Computed values

With PBE+D3(BJ), we obtain for wurtzite AlN in P63mc (-1.5% biaxial strain in the (11-20) plane) a V/N of 10.3 Å³/atom. Experiment gives unstrained AlN (P63mc) a volume of 10.43 Å³/atom (diffraction).

Calculations on Bi₂RuFeO₆ in R3, No. 146 (-2.4% equibiaxial strain in (0001)) with GGA-PBE (remark: not the ground state) yield a V/N of 12.7 Å³/atom.

With PBE+D3(BJ), we obtain for ZnGeN₂ in R3m, No. 160 (10 GPa) a V/N of 11.1 Å³/atom. Experimentally, ZnGeN2 (Pna21) at ambient pressure has a volume of 11.40 Å³/atom (diffraction).

With GGA-PBE, we obtain for PtNiSi4 in R-3m (at 2.5 GPa) a V/N of 14.9 Å³/atom.

With GGA-PBE, we obtain for PtRu3 in R-3m (-1.5% uniaxial strain along [1-100]) a V/N of 14.2 Å³/atom.

With PET-OMat-S (machine-learned potential), we obtain for TaO₂ in Fm3̄m, No. 225 (6 GPa) a V/N of 10.3 Å³/atom. When TaO2 (I41/a) at ambient pressure is measured, the volume is 11.31 Å³/atom (diffraction).

With PET-OMat-S (machine-learned potential), we obtain for rutile VO₂ (remark: doubtful: it relaxed to a cell whose proportions differ from the given one's by over 8%) a V/N of 10.3 Å³/atom. When it is measured, the volume is 9.77 Å³/atom (diffraction).

Calculations on Al₂PAs in R3m, No. 160 with r²SCAN yield a V/N of 21.7 Å³/atom.